1. Sb4Se3Te3 [C2/m]: DFT (PBEsol) min. optical phonon freq. at Γ (imag. as negative) 34.88 cm-1
2. ScInAlN3 [P3m1], (11-20) surface, 9.4 Å film: HSE03 calculated E_gap 1.08 eV
3. Pt2Al3 [P-3m1]: DFT (PBEsol) formation energy -0.97 eV atom⁻¹ [experimental value: formation enthalpy -475 kJ/mol (quoted from the de Boer and Pretorius compilations)]
4. AlBAs₂(11-20) surface [R3m], slab thickness = 3.7 Å: SevenNet-l3i5 (machine-learned potential) surface energy 0.37 J/m²
5. MgSbSe₃ [R-3], freestanding sheet, 3 layers thick: r2SCAN+D4 E_vac − E_CBM 4.85 eV
6. KO₃Cl phase II, substitutional Ba impurity at the K site, 1 in every 7 substituted: DFT (PBEsol) (remark: doubtful: the moment doesn't fit the electron count, so bands are partly filled on this k-mesh) calculated largest eigenvalue gap in the neighborhood of the Fermi level 4.613 eV, calculated energy of the lowest unoccupied state relative to the highest occupied state 0.000 eV [experimental value: undoped KO3Cl (P21/m): band gap 8.0 eV (reflection and photoemission yield spectra)]
7. Cd₂Mg₃ZnO₆ (cadmium magnesium zinc oxide) [P1]: DFT (PBEsol) mh* (harmonic average over directions) 0.853 m_0, E_mix (ref. CdZn₂O₃ and CdMg₂O₃, both R3) -1.448 meV/atom
8. TiSSe [P3m1], freestanding sheet, 1 monolayer: PBE+D3(BJ) average nearest-neighbour interatomic distance 2.456 Å, thickness between the outermost atoms 2.998 Å, lattice parameter a 3.425 Å
9. BaFe₂PbO₆ (barium iron lead oxide) [P4/mmm], substitutional F impurity at the O site (6-fold site), F doping level: 16.7%: DFT (r2SCAN) mean density of states in a window of roughly ±0.4 eV centred on EF 0.177 states/eV per atom, spin polarisation near the Fermi level 25.75 %, total spin moment per cell 9.026 μ_B, highest spin magnetic moment among all atomic sites 3.802 μ_B
10. thortveitite-type Sc₂Si₂O₇(1 1 0) surface, slab thickness = 5.1 Å: DFT-LDA (remark: doubtful: it includes the strain energy of another functional's geometry) surface energy 1.26 J/m²
11. rock-salt ZnO(0 0 1) surface, slab thickness = 8.5 Å: PW91 (remark: doubtful: it includes the strain energy of another functional's geometry) surface energy 0.51 J/m²
12. B2 RuAl [Pm-3m]: PW91 mean density of states in a window of roughly ±0.4 eV centred on EF 0.759 states/eV per atom